{"formula": "Ta4FeCu3", "sg": "P4/mmm", "case": "lattice fixed to that of Zr4FeCu3", "xc": "r2SCAN", "bulk modulus K [GPa]": 94}
{"formula": "LiAg2TaSe4", "sg": "I-4", "case": "-4.5% [100] uniaxial strain", "xc": "SG4", "remark": "doubtful", "directionally averaged hole effective mass (harmonic mean) [m_e]": 1.489}
{"formula": "MnPtPdZn", "sg": "F-43m", "case": "at 4 GPa", "xc": "LDA", "N(E) within ~0.2 eV of EF [states/eV per atom]": 0.494, "⟨vF⟩ [10⁵ m/s]": 5.352, "spin polarization P close to the Fermi level [%]": -31.59, "highest spin magnetic moment among all atomic sites [μ_B]": 3.553}
{"formula": "MgTiGe2O7", "sg": "C2", "xc": "HSE06", "theoretical density [g/cm³]": 4.284, "mean distance to the closest neighbouring atom [Å]": 1.778, "cell length a [Å]": 6.586, "b-axis length [Å]": 8.250, "cell parameter along the c axis [Å]": 4.847, "β angle of the conventional unit cell [°]": 104.2}
{"formula": "NaPrRuH6", "sg": "F-43m", "xc": "SevenNet-0 (machine-learned potential)", "remark": "without LO-TO splitting", "highest Γ-point phonon frequency [cm-1]": 1829}
{"formula": "HfTiZr2Pt2Si6", "sg": "Cm", "case": "lattice fixed to that of HfTiZr2Ni2Si6", "xc": "LDA", "N(E) within ~0.4 eV of EF [states/eV per atom]": 0.586}
{"formula": "zirconium monosulfide", "sg": "P4/nmm", "xc": "GFN1-xTB (tight binding)", "volume per atom [Å^3/atom]": 20, "measured": "volume = 19.88 Å³/atom (diffraction)"}
{"formula": "ordered YTe0.5S0.5", "sg": "P63/mmc", "xc": "PET-MAD-S 1.6 (machine-learned potential)", "elastic tensor component C44 [GPa]": 60.33, "νH": 0.248, "polycrystalline longitudinal elastic wave velocity vl [km s⁻¹]": 4.775, "transverse acoustic velocity vT in polycrystalline form [km s⁻¹]": 2.764, "Debye temperature from elastic wave velocities [K]": 312.6}
{"formula": "TiSnPt3Se10", "sg": "P3m1", "xc": "MS-PBEl", "calculated bandgap energy [eV]": 0.0}
{"formula": "CrAl", "sg": "Fd-3m", "case": "-1.5% biaxial strain in the (110) plane", "xc": "rMS-RPBEl", "volume per atom [Å^3/atom]": 13}
{"formula": "Ru4Ni5", "sg": "I4/mmm", "xc": "PBEsol", "volume per atom [Å^3/atom]": 12}
{"formula": "LaP2", "sg": "Fm-3m", "xc": "MACE-MPA-0 (machine-learned potential)", "remark": "without LO-TO splitting", "highest Γ-point phonon frequency [cm-1]": 200}
{"formula": "Ti2Rh2CoCuAl2", "sg": "P-4m2", "xc": "r2SCAN", "frequency of the lowest Γ-point optical mode (negative values denote imaginary frequencies) [cm-1]": 120.3}
{"formula": "Cs2KYBr6", "sg": "Fm-3m", "case": "(001) in-plane biaxial strain of +2.4%", "xc": "HSE06", "calculated bandgap energy [eV]": 5.4}
{"formula": "PbHg4S3Se2", "sg": "C2/m", "xc": "PET-OMAD-S (machine-learned potential)", "Voigt–Reuss–Hill shear modulus [GPa]": 19.32, "isotropic Young's modulus in the Voigt–Reuss–Hill (VRH) scheme [GPa]": 52.96, "νH": 0.370, "polycrystalline longitudinal elastic wave velocity vl [km s⁻¹]": 3.150, "transverse acoustic velocity vT in polycrystalline form [km s⁻¹]": 1.430, "Debye temperature from elastic wave velocities [K]": 170.8}
{"formula": "CsCl-type cobalt monosilicide", "xc": "r2SCAN", "net magnetization [Bohr magnetons per atom]": 0.5}
{"formula": "TiCo5As", "sg": "P4/mmm", "xc": "PBEsol", "calculated bandgap energy [eV]": 0.0}
{"formula": "Ba2AgAuIn", "sg": "Imm2", "xc": "vdW-DF2", "remark": "doubtful: it relaxed to a cell whose proportions differ from the given one's by over 8%", "heat of formation [eV atom⁻¹]": -0.7}
{"formula": "La4PdAg3", "sg": "Pmm2", "case": "(001) in-plane biaxial strain of +0.75%", "xc": "HSE06", "N(E) within ~0.2 eV of EF [states/eV per atom]": 0.738, "elastic strain energy [meV atom⁻¹]": 0.505, "average in-plane stress (tensile positive) [GPa]": 0.376}
{"formula": "C16 Al2Cu", "xc": "BEEF-vdW", "N(E) within ~0.2 eV of EF [states/eV per atom]": 0.339}
{"formula": "Li14Mn2O9", "sg": "P-3", "case": "(0001) in-plane biaxial strain of +1%", "xc": "r2SCAN+rVV10", "net magnetization [Bohr magnetons per atom]": 0.4}
{"formula": "BeAsP", "sg": "Pna21", "xc": "PET-OMAD-S (machine-learned potential)", "bulk modulus K [GPa]": 74}
{"formula": "Ti5NbIr6", "sg": "Immm", "xc": "r2SCAN+rVV10", "heat of formation [eV atom⁻¹]": -0.9}
{"formula": "Al6Si5", "sg": "R-3c", "case": "20 GPa", "xc": "PBEsol", "remark": "doubtful: the gap is so narrow that the bands may be crossed or inverted", "calculated Eg (direct) [eV]": 0.735}
{"formula": "Ni3Cu5", "sg": "P4mm", "xc": "SevenNet-l3i5 (machine-learned potential)", "heat of formation [eV atom⁻¹]": 0.0}
{"formula": "Mn2Co3Sn", "sg": "P-3m1", "xc": "PBEsol+DMFT", "calculated bandgap energy [eV]": 0.0}
{"formula": "TiNbV2N4", "sg": "P4/mmm", "xc": "PBEsol", "volume per atom [Å^3/atom]": 9}
{"formula": "CuAgBiF8", "sg": "Cm", "case": "-2.25% [100] uniaxial strain", "xc": "SevenNet-l3i5 (machine-learned potential)", "elastic strain energy [meV atom⁻¹]": 0.472, "σ (uniaxial, tension positive) [GPa]": -0.430}
{"formula": "Hf2ZrSe4Te2", "sg": "P-3m1", "xc": "SCAN+rVV10", "volume per atom [Å^3/atom]": 27}
{"formula": "CoPd2PtGe8", "sg": "C2", "xc": "LDA", "remark": "doubtful: it includes the strain energy of another functional's geometry", "heat of formation [eV atom⁻¹]": -0.2}
{"formula": "Y3Sc3AsS5", "sg": "Cm", "xc": "WC", "N(E) within ~0.4 eV of EF [states/eV per atom]": 0.471}
{"formula": "Pt8Zr", "sg": "I4/mmm", "xc": "HISS", "N(E) within ~0.2 eV of EF [states/eV per atom]": 0.674}